compound & space group & system & theory & remark & result & experiment \\
\hline
GaSnBi & I4mm & +1% biaxial strain in the (100) plane & mBEEF & - & theoretical energy gap 0.00 eV & - \\
SnC2O4 & C2/c & -1% biaxial strain in the (001) plane & r²SCAN+rVV10 & doubtful & m_e* 4.28 m0 & - \\
tetragonal perovskite SnTiO3 & - & - & WC & - & theoretical energy gap 0.96 eV & SnTiO3 (R-3): band gap = 1.82 eV (powder, diffuse reflectance) \\
tetragonal La5CoSn & P4/mmm, No. 123 & -3.6% biaxial strain in the (001) plane & GGA-PBEsol & - & R at 589 nm 63.12 %; refractive index at 589 nm 2.792; optical extinction coefficient at a wavelength of 589 nm 3.987; refractive index at 193 nm 0.826; optical extinction coefficient at a wavelength of 193 nm 2.110 & - \\
monoclinic Ca2MgO2I2 & C2/m, No. 12 & - & PBEsol+D3(BJ) & - & average volume per atom 20.9 Å³/atom & - \\
hexagonal KNbS2 & P-6m2, No. 187 & - & r²SCAN & - & formation energy from the elements -1.41 eV per atom & - \\
monoclinic Ag2CdSnTeS2Se & Cm, No. 8 & +1.2% uniaxial strain along [010] & PET-MAD-S 1.6+D3(BJ) (machine-learned potential) & - & average volume per atom 27.0 Å³/atom & - \\
monoclinic KRuO3 & P21/c, No. 14 & -0.5% biaxial strain in the (001) plane & HSE & - & theoretical energy gap 2.34 eV & - \\